Simulation summary

| Formula | Symmetry | Case | Method | Remark | Result | lab value |
|---|---|---|---|---|---|---|
| Mg6S5Se | C2/m | - | GGA-PBEsol | - | direction-averaged hole mass m_h (harmonic mean) 0.463 mₑ; shear modulus (VRH average) 52.93 GPa; Hill Young's modulus E_H 129.0 GPa; Poisson's ratio (Hill) 0.218; aggregate compressional wave velocity V_P 7.009 km s⁻¹ | - |
| Rh6SnPb intermetallic | C2/m | ordered variant in C2/m | GGA-PBEsol | - | formation energy from the elements -0.10 eV atom⁻¹ | - |
| sodium strontium oxide (Na2SrO2) | P-3m1 | - | mBEEF | doubtful: the cell isn't fully relaxed | calculated direct band gap 3.601 eV | - |
| C22H24S2 | P-1 | 1 GPa | HSE06+D3 | - | V/N 8.7 Å³ per atom | C22H24S2 (P-1) at ambient pressure: volume 9.79 Å³/atom (300 K, diffraction) |